Calculated properties

Within RPBE, SnGeSi2O8 [#5] is found to have a hole effective mass (harmonic mean over directions) of 3.211 m_0.
Within PBE+D3(BJ), a 2D sheet of WSSe [#160] (number of layers: 3) is found to have a hole effective mass (harmonic mean over directions) of 0.905 m_0.
Within PBE+D3(BJ), a sheet of MgAl2S4 [R-3m] (2 layers) is found to have a hole effective mass (harmonic mean over directions) of 0.671 m_0.
ZrGeHf4O12 [I222] was studied in DFT (PBE) (remark: doubtful), where its hole effective mass (harmonic mean over directions) equals 2.742 m_0.
BiSc2SbSe2Te4 [#6] was studied in DFT (PBE) (remark: doubtful), where its hole effective mass (harmonic mean over directions) equals 0.300 m_0.
Within DFT-LDA, Ga4TeSe3 [#8] is found to have a hole effective mass (harmonic mean over directions) of 0.194 m_0.
MgZnCd2O4 [#36] was studied in r2SCAN meta-GGA, where its hole effective mass (harmonic mean over directions) equals 0.665 m_0 and its energy of mixing ΔE_mix (reference states: MgZn3O4 and MgCd3O4, both in space group Cmc21) equals 5.834 meV per atom.
In4GaP5 [#44] was studied in DFT (PBE), where its hole effective mass (harmonic mean over directions) equals 0.163 m_0.
Mg4SiGe3N8 [#1] was studied in DFT (PBEsol), where its hole effective mass (harmonic mean over directions) equals 1.808 m_0.
ZnIn2Te4 [I-42m] was studied in DFT (PBEsol), where its hole effective mass (harmonic mean over directions) equals 0.158 m_0.
A 2D sheet of Hf3ZrSeS7 was studied in r2SCAN meta-GGA, where its hole effective mass (harmonic mean over directions) equals 0.263 m_0 and its mixing enthalpy ΔH_mix with respect to Hf3ZrS8 and Hf3ZrSe8 in the same 2D structure equals 1.293 meV per atom.
Within AM05, Al2PAs [#160] is found to have a hole effective mass (harmonic mean over directions) of 0.281 m_0.
3R-WS2 [#160] was studied in GLLB-SC, where its hole effective mass (harmonic mean over directions) equals 0.687 m_0. Experimentally, WS2 (single layer, P63/mmc) has a hole mass of 0.39 m_e (monolayer, film, 300 K, parabolic fit of ARPES bands).
K2RbAu3Sb2 [#160] was studied in DFT (PBEsol), where its hole effective mass (harmonic mean over directions) equals 0.430 m_0, its GH equals 8.75 GPa, its Young's modulus (Voigt–Reuss–Hill average) equals 23.10 GPa, its maximum zone-centre phonon frequency ω_max of the modelled cell equals 190.5 cm⁻¹, its energy of mixing ΔE_mix (reference states: Rb3Au3Sb2 and K3Au3Sb2, both in space group R-3m) equals 10.53 meV per atom and its Poisson's ratio (Voigt–Reuss–Hill average) equals 0.320.
Within DFT-LDA, Mg5Zn3Se6Te2 [#1] (remark: doubtful) is found to have a hole effective mass (harmonic mean over directions) of 0.391 m_0.
Within r2SCAN meta-GGA, In3GaP4 [#8] is found to have a hole effective mass (harmonic mean over directions) of 0.188 m_0.
HgZnS2 [#156] was studied in DFT-LDA, where its hole effective mass (harmonic mean over directions) equals 0.181 m_0.
Within DFT (PBE), Pb2TiSnO6 [#107] is found to have a hole effective mass (harmonic mean over directions) of 0.724 m_0, an elastic modulus C11 of 203.3 GPa, an elastic modulus C12 of 46.36 GPa, an elastic modulus C13 of 47.94 GPa, an elastic modulus C33 of 50.61 GPa and an elastic modulus C44 of 3.62 GPa.
Cs2PbCdBr6 [#123] was studied in DFT (PBE), where its hole effective mass (harmonic mean over directions) equals 0.363 m_0.
A 2D sheet of CdSnS2 [#160] (number of layers: 2) was studied in PBE+D3(BJ), where its hole effective mass (harmonic mean over directions) equals 0.273 m_0.
Within PBE+D3(BJ), a 2D sheet of In3Se2S [#8] (number of layers: 2) (remark: doubtful) is found to have a hole effective mass (harmonic mean over directions) of 1.872 m_0.
Within optB86b-vdW, sidorenkite (Na3MnCPO7) (remark: doubtful) is found to have a hole effective mass (harmonic mean over directions) of 2.011 m_0.
Sr3Ca2O5 [#12] was studied in DFT (PBE), where its hole effective mass (harmonic mean over directions) equals 0.815 m_0.
AlInGaAs3 [#9] was studied in r2SCAN meta-GGA, where its hole effective mass (harmonic mean over directions) equals 0.158 m_0 and its energy of mixing ΔE_mix (reference states: In2GaAs3 and Al2GaAs3, both in space group Imm2) equals 1.857 meV per atom.